First-principles data

zincblende LaN by AM05 => volume per atom 21.4 Å^3/atom; vs experiment: LaN (Fm-3m): volume = 18.50 Å³/atom (diffraction)
Zr₆CO₂ (space group P3̄1m, no. 162) by MACE-MPA-0 (machine-learned potential) => volume per atom 16.5 Å^3/atom
SrPb5Te6 (space group C2/m) by rev-vdW-DF2 => volume per atom 36.3 Å^3/atom
Cu₅Sn₂ (space group P4/mmm, no. 123) by r2SCAN => volume per atom 15.5 Å^3/atom
Ti₃V₃C₂N₄ (space group P3m1, no. 156) by HSE06 => volume per atom 9.0 Å^3/atom
ordered SnS₁.₅Se₀.₅ (space group P1̄, no. 2) by rVV10 => volume per atom 25.0 Å^3/atom
TaWMoN₃ (space group R3, no. 146) by GAM => volume per atom 10.5 Å^3/atom
KScGeBr₃Cl₃ (space group P1, no. 1) by PBEsol => volume per atom 31.0 Å^3/atom
Cu₃Al₅ (space group Amm2, no. 38) by r2SCAN+SOC => volume per atom 14.0 Å^3/atom
Al₄NP₂Sb (space group P4̄m2, no. 115), -1.6% equibiaxial strain in (110) by PBEsol => volume per atom 18.6 Å^3/atom
Ag₂AlGaS₄ (space group I4̄, no. 82) by r2SCAN => volume per atom 21.4 Å^3/atom
FeIr₃ (space group P4/mmm, no. 123), +2.25% equibiaxial strain in (001) by PET-OMat-S (machine-learned potential) => volume per atom 14.2 Å^3/atom
Y4S4TeSe (space group C2/m) by HISS+SOC => volume per atom 28.9 Å^3/atom
ordered Sr₀.₅Ca₀.₅O (space group R3̄m, no. 166) by AM05 => volume per atom 15.4 Å^3/atom
Ca₂ScAgO₄ (space group P4/mmm, no. 123) by PBEsol => volume per atom 15.8 Å^3/atom
GeS₂O₈ (space group C2/m, no. 12) by PBEsol+D3(BJ) => volume per atom 12.6 Å^3/atom